GaO3Y in C2/m, No. 12 by TPSS (remark: doubtful) → reciprocal of the direction-averaged inverse hole effective mass 1.982 m₀
Al8MoTi3 in Amm2, No. 38, -1.5% [100] uniaxial strain by MACE-MPA-0 (machine-learned potential) → total energy per atom referenced to zero strain 1.089 meV/atom, longitudinal stress in uniaxial tension (+) or compression (−) -1.475 GPa
willemite-II silicon nitride by DFT (PBE) → mean atomic volume 9.9 Å^3/atom; vs experimental value: Si3N4 (P63/m): volume 10.40 Å³/atom (295 K, diffraction)
BiCa2O6Ta in Pmm2, No. 25 by DFT (PBE) → reciprocal of the direction-averaged inverse hole effective mass 1.137 m₀
GaInO3 in R3c, No. 161 by mBJ → theoretical E_g^dir 3.821 eV; vs experimental value: GaInO3 (β-Ga2O3 type, C2/m): band gap 3.3 eV (approximate)
Pb2SnTiO6 in Fm-3m by PBEsol+U → mean atomic volume 12.8 Å^3/atom
ordered Hf0.25Zr0.75O2 in Pmm2, No. 25, under biaxial strain of +3% in the (010) plane by DFT (PBEsol) → total energy per atom referenced to zero strain 17.46 meV/atom, average of the two in-plane principal stresses (tension taken as positive) 7.556 GPa
MgNaO4V in Cmcm, No. 63, -1% [001] uniaxial strain by DFT (PBEsol) → mean atomic volume 11.8 Å^3/atom
PtSe4Sn, 2D slab by PET-OMAD-S (machine-learned potential) (remark: without LO-TO splitting) → highest phonon wavenumber at q = 0 (without LO–TO splitting) 232 cm⁻¹
cubic BaTiO3 in Pm-3m, +3.6% shear strain between [001] and [110] by DFT (PBE) → electron effective mass 0.60 m₀; vs experimental value: unstrained BaTiO3 (P4mm): electron mass 6.5 m_e
Ge2N4Si in R3m, No. 160, under biaxial strain of +3% in the (11-20) plane by PET-OMAD-S (machine-learned potential) → mean atomic volume 9.8 Å^3/atom
Cd2SSe in P4/mmm, +1.6% uniaxial strain along [001] by PBEsol+D3 → frequency of the lowest Γ-point optical mode (negative values denote imaginary frequencies) 48.63 cm⁻¹